{"formula": "ordered W0.5Mo0.5Te2", "sg": "Pm", "case": "2D slab, 2 layers thick", "xc": "PBE+D3(BJ)", "⟨dNN⟩ [Å]": 2.734, "separation of the outermost nuclei along the surface normal [Å]": 10.95, "mean interlayer d-spacing [Å]": 6.811}
{"formula": "SrIr2", "sg": "Fd-3m", "case": "Ni substituting for Ir, 1 in 16", "xc": "PBE", "length of lattice vector a [Å]": 7.736, "mean dopant–neighbour distance over the 6 closest atoms [Å]": 2.733, "change in cell volume per atom [%]": -0.580}
{"formula": "Ga2AlAs3", "sg": "P3m1", "case": "(11-20)-oriented surface, film 6.1 angstroms in thickness", "xc": "HSE06@PBE", "VBM depth below vacuum [eV]": 5.52}
{"formula": "rock-salt YN", "sg": "Fm-3m", "case": "neutral N vacancy, 32-atom cell, Y-rich", "xc": "MACE-MPA-0 (machine-learned potential)", "energy of formation [eV]": -0.37}
{"formula": "Ni2AuSn", "sg": "Fm-3m", "xc": "PET-OMat-S (machine-learned potential)", "remark": "without LO-TO splitting", "highest optical phonon frequency at Γ [cm⁻¹]": 188}
{"formula": "CoNi3Si8", "sg": "Pmmm", "case": "Cu(Ni) (site 1 of 2), 1-in-6 replacement", "xc": "PBE", "density of states within about 0.4 eV of the Fermi energy [states/eV per atom]": 0.257}
{"formula": "Zn4TeS2Se", "sg": "Pm", "xc": "r2SCAN", "remark": "doubtful: it includes the strain energy of another functional's geometry", "ΔHf [eV atom⁻¹]": -0.80}
{"formula": "Al2NP", "sg": "R3m", "xc": "PBE+D3(BJ)", "ΔHf [eV atom⁻¹]": -0.69}
{"formula": "ordered Sn0.3Ge0.3Si0.4", "sg": "Cm", "case": "Vac(Ge)^0 (next to 1 Ge and 3 Sn), relative to the pure elements, supercell of 30 atoms", "xc": "PBE", "remark": "doubtful", "energy of formation [eV]": 1.21}
{"formula": "TiHfCN", "sg": "P4/mmm", "case": "(110)-oriented surface, film 4.4 angstroms in thickness", "xc": "PBE", "surface energy per unit area [J m⁻²]": 1.60}
{"formula": "SnPt3S2Se6", "case": "2D slab", "xc": "HSE03", "remark": "doubtful", "E_vac − E_CBM [eV]": 4.61}
{"formula": "Mg2Cu3Si", "sg": "P63/mmc", "case": "(10-10)-oriented surface, film 8.6 angstroms in thickness", "xc": "AM05", "density of states within about 0.2 eV of the Fermi energy [states/eV per atom]": 0.311}
{"formula": "InGaZnO4", "sg": "R3m", "xc": "PBEsol", "calculated direct band gap [eV]": 1.184, "measured": "InGaZnO4 (R-3m): band gap = 3.27 eV (powder, optical gap)"}
{"formula": "TaWN2", "sg": "P-6m2", "case": "(11-20)-oriented surface, film 8.7 angstroms in thickness", "xc": "rev-vdW-DF2", "remark": "doubtful: it includes the strain energy of another functional's geometry", "surface energy per unit area [J m⁻²]": 2.51}
{"formula": "ordered In0.75Al0.25N", "sg": "Pm", "case": "Zn(Al), 1-in-4 replacement", "xc": "r2SCAN", "substitution energy [eV]": 4.20}
{"formula": "4H-gallium selenide", "case": "2D slab, 3 layers thick", "xc": "PBE+D3(BJ)", "cleavage energy [J m⁻²]": 0.30}
{"formula": "CuAu-ordered Al0.5Ga0.5N", "xc": "PET-OMat-S (machine-learned potential)", "G_VRH [GPa]": 115.2, "E_Hill [GPa]": 284.8, "mixing enthalpy with respect to F-43m GaN and F-43m AlN [meV per atom]": 1.529, "ν (Hill average)": 0.236, "longitudinal sound speed in the polycrystalline material [km s⁻¹]": 8.490, "transverse acoustic velocity vT in polycrystalline form [km s⁻¹]": 4.989}
{"formula": "Na4Li2ZnGa2", "sg": "Cm", "xc": "r²SCAN+D3(BJ)", "density of states within about 0.4 eV of the Fermi energy [states/eV per atom]": 0.363}
{"formula": "HfCoNiSi2", "sg": "I-4m2", "case": "(100)-oriented surface, film 3.7 angstroms in thickness", "xc": "SevenNet-0 (machine-learned potential)", "surface energy per unit area [J m⁻²]": 2.00}
{"formula": "TaNbAsP", "sg": "Imm2", "case": "(010)-oriented surface, film 5.1 angstroms in thickness", "xc": "optB88-vdW", "remark": "doubtful: it includes the strain energy of another functional's geometry", "surface energy per unit area [J m⁻²]": 2.67}
{"formula": "ordered WSe1.5S0.5", "sg": "Cm", "case": "2D slab, 1 ML", "xc": "MACE-MPA-0+D3(BJ) (machine-learned potential)", "cleavage energy [J m⁻²]": 0.51}
{"formula": "ZrMoN2", "sg": "P-6m2", "case": "(11-20)-oriented surface, film 7.4 angstroms in thickness", "xc": "PBEsol", "surface energy per unit area [J m⁻²]": 2.34}
{"formula": "Mg2ZnO3", "sg": "Immm", "case": "(001)-oriented surface, film 18.1 angstroms in thickness", "xc": "PBE", "⟨dNN⟩ [Å]": 2.089, "film thickness t from the outermost nuclear positions [Å]": 16.63, "shortest interatomic contact [Å]": 2.011}
{"formula": "Ga3FeO6", "sg": "R3", "xc": "PBEsol", "magnetization M [μB/atom]": 0.50}